Crystal & Symmetry & Method & Result & expt. \\
\hline
RbCuZrSe$_3$ (rubidium copper zirconium selenide) & Cmcm & MS2 & theoretical E$_g$ (direct) 0.37 eV & band gap 0.95 eV (diffuse reflectance) \\
TlHgCl$_3$ (thallium mercury chloride) & Pnma & rVV10 & heat of formation -0.94 eV per atom & - \\
Sr(NO3)2 & Pa-3 & rVV10 & theoretical E$_g$ (direct) 3.70 eV & - \\
spinel LiTi$_2$O$_4$ & Fd$\bar{3}$m & rev-vdW-DF2 & theoretical bandgap 0.00 eV & - \\
Si$_2$ON$_2$ & Cmc2$_1$ & MS2 & heat of formation -1.67 eV per atom & formation enthalpy -887.5 kJ/mol (sinoite, 298.15 K) \\
blythite (Mn$_5$Si$_3$O$_{12}$) & - & r²SCAN+U, at 300 K with vibrations & mean atomic volume 10.5 Å3/atom & volume 10.40 Å³/atom (diffraction) \\
tetragonal MoSi$_2$ & - & OFR2 & elastic modulus C$_{33}$ 526 GPa; elastic modulus C$_{44}$ 206 GPa; elastic modulus C$_{66}$ 201 GPa & C33 514.5 GPa, C44 204.2 GPa, C66 193.6 GPa \\
Ca$_2$AlNbO$_6$ (calcium aluminum niobium oxide) & P2$_1$/c & B3LYP & mean atomic volume 11.3 Å3/atom & - \\